orthorhombic C$_{7}$H$_{13}$Cl$_{2}$N [No. 19], at 0.5 GPa; r2SCAN+D3(BJ)-ATM; cell volume per atom 9 Å3/atom [experimental value: C7H13Cl2N (P212121) at ambient pressure: volume 9.96 Å³/atom (293 K, diffraction)]
GaAlBAs3 [Cm]; LDA; formation energy -0.2 eV atom⁻¹
orthorhombic SnPb$_{2}$S$_{3}$ [No. 38]; LDA; calculated minimum direct energy gap 0.547 eV
Hf2AuAl [I4/mmm]; PET-MAD-S 1.6 (machine-learned potential); formation energy -0.4 eV atom⁻¹